Computed values

Task: estimate the GGA-PBEsol result for K3AuC14 (#3).
Answer: theoretical band gap 0.00 eV

Task: estimate the r2SCAN meta-GGA result for ScTiN2 (#129).
Answer: theoretical band gap 0.00 eV

Q: What does HSE06 hybrid DFT give for Cs2RbInF6 (#225)?
A: The theoretical band gap is 7.56 eV.

Task: estimate the HSE06 hybrid DFT result for Ba3AsN (#176).
Answer: theoretical band gap 1.70 eV

Q: What does DD-r²SCANH with spin-orbit coupling give for cubic BaSnO3?
A: The theoretical band gap is 3.67 eV.
In the lab, it shows a band gap of 2.97 eV (cubic perovskite, single crystal, 300 K, STEM-EELS).

Task: estimate the G0W0 with spin-orbit coupling result for anti-K2NiF4-type Ba4Sb2O.
Answer: theoretical band gap 1.37 eV

Q: What does GW (G0W0@r²SCAN) give for cubic double perovskite Ba2ScTaO6?
A: The theoretical band gap is 5.21 eV.
As measured, it has a band gap of 4.66 eV (powder, diffuse reflectance).

Q: What does r2SCAN meta-GGA give for CsAc(CO3)2 (#15)?
A: The theoretical band gap is 5.72 eV.